Calculated properties

MnRh2NiAl4 (space group Cmmm) by SevenNet-l3i5 (machine-learned potential) → bulk modulus K 156 GPa
NbTaC$_{2}$ (space group P$\bar{6}$m2) by PET-OMat-S (machine-learned potential) → bulk modulus K 272 GPa
rocksalt AlAs by GFN1-xTB (tight binding) → bulk modulus K 91 GPa; vs experiment: AlAs (zincblende, F-43m): bulk modulus 77 GPa
AlIn$_{2}$As$_{3}$ (space group P3m1) by r2SCAN → bulk modulus K 64 GPa
Ni$_{3}$Co$_{2}$RuSi$_{3}$ (space group Amm2) by SevenNet-l3i5 (machine-learned potential) (remark: doubtful: it relaxed to a cell whose proportions differ from the given one's by over 8%) → bulk modulus K 212 GPa
wurtzite InAs (space group P6$_{3}$mc) by GFN1-xTB (tight binding) → bulk modulus K 53 GPa; vs experiment: InAs (F-43m): bulk modulus 58 GPa
TiSiS$_{4}$ (space group P$\bar{4}$m2) by r²SCAN+rVV10 → bulk modulus K 31 GPa
CuAl (space group Pm-3m), on the lattice of NiAl by r2SCAN → bulk modulus K 201 GPa
B$_{8}$N$_{7}$P (space group Pm) by PET-MAD-S 1.6 (machine-learned potential) → bulk modulus K 322 GPa
PdK$_{2}$O$_{2}$ (space group Immm) by PBEsol → bulk modulus K 57 GPa
Ca$_{3}$SSe$_{2}$ (space group P$\bar{6}$m2) by PBE → bulk modulus K 50 GPa
CdPbSSe (space group P4/mmm) by PBEsol → bulk modulus K 62 GPa
LiBiO3 (space group R-3c) by PBE → bulk modulus K 106 GPa
Si5Ge2Sn3 (space group R3m) by PET-OMAD-S (machine-learned potential) → bulk modulus K 63 GPa
Ti$_{4}$CN$_{3}$ (space group Pmmm) by PBEsol → bulk modulus K 293 GPa
CoRh (space group P3m1), P3m1 ordering, 38% unlike pairs by MACE-MPA-0 (machine-learned potential) → bulk modulus K 228 GPa
Hf$_{3}$CN$_{2}$ (space group P2/m) by PET-OMAD-S (machine-learned potential) → bulk modulus K 252 GPa
Zn$_{6}$Cd$_{2}$S$_{7}$Se (space group P3m1) by Stillinger-Weber (force field) → bulk modulus K 82 GPa
Fe$_{4}$InNaO$_{8}$ (space group F$\bar{4}$3m) by MACE-MPA-0 (machine-learned potential) (remark: not the ground state) → bulk modulus K 126 GPa
SnSiO$_{4}$ (space group C222$_{1}$) by SevenNet-l3i5 (machine-learned potential) → bulk modulus K 8 GPa
HgPbTe$_{2}$ (space group R$\bar{3}$m) by PBE → bulk modulus K 42 GPa
rocksalt GaAs (space group Fm$\bar{3}$m) by PET-OMat-S (machine-learned potential) → bulk modulus K 60 GPa; vs experiment: GaAs (zincblende, F-43m): bulk modulus 75.5 GPa (300 K)
Ni$_{3}$Pd$_{2}$Fe$_{4}$Mn (space group P4mm) by PET-OMat-S (machine-learned potential) → bulk modulus K 175 GPa
Ag by PBE → bulk modulus K 92 GPa; vs experiment: bulk modulus 105 GPa (adiabatic)
cubic TiSrO$_{3}$ by PET-OMat-S (machine-learned potential) → bulk modulus K 169 GPa; vs experiment: bulk modulus 176 GPa (tausonite, powder, isothermal, static compression)
KI (space group Fm-3m) by PET-OMAD-S+D3(BJ) (machine-learned potential) → bulk modulus K 16 GPa; vs experiment: bulk modulus 11.9 GPa
Zr$_{3}$HfN$_{4}$ (space group Pm$\bar{3}$m) by LDA → bulk modulus K 288 GPa
CoMnFeS4 (space group Imma) by MACE-MPA-0 (machine-learned potential) (remark: not the ground state) → bulk modulus K 86 GPa
AlGaInAs$_{3}$ (space group P3m1) by PBEsol → bulk modulus K 64 GPa
TiHfCO (space group R3m) by SevenNet-l3i5 (machine-learned potential) → bulk modulus K 181 GPa
AlGa$_{2}$P$_{3}$ (space group Imm2) by MACE-MPA-0 (machine-learned potential) → bulk modulus K 85 GPa
B2 AgSc by optB88-vdW → bulk modulus K 87 GPa